First-principles data

- Ag2Sr (space group Fd-3m): r2SCAN V/N 24.3 A^3/atom [experimental value: Ag2Sr (Imma): volume = 25.57 Å³/atom (diffraction)]
- O3Re (space group P6_322): r2SCAN E_form -1.68 eV/atom [experimental value: O3Re (Pm-3m): formation enthalpy = -605 kJ/mol (298 K)]
- BaNaP (space group P-62m), start: r²SCAN: G₀W₀@r2SCAN smallest direct energy gap from single-shot GW with r²SCAN orbitals and eigenvalues 1.83 eV, ΔEg (direct minus fundamental, G0W0 from r²SCAN) 0.00 eV
- PPt3Sr (space group I4mm): linear response in PBEsol electron-phonon coupling strength 0.73
- Mg2P2Se6 (space group P-31m): HSE06 theoretical lowest direct bandgap 2.78 eV
- LiMgPt2 (space group Imm2): r2SCAN V/N 14.8 A^3/atom
- HfTaCN (space group R3m): r2SCAN electrical resistivity due to phonon scattering at 300 K along the least resistive direction 20.45 μΩ cm
- NbO3Ra (space group R-3m): r2SCAN net magnetic moment μ 0.00 μB per atom